First-principles data

[DFT (PBEsol)] LiZnP [F-43m] (remark: without LO-TO splitting): highest-frequency Γ mode without LO–TO splitting = 379 cm⁻¹ [experiment: highest zone-centre phonon = 363 cm⁻¹ (Raman scattering)]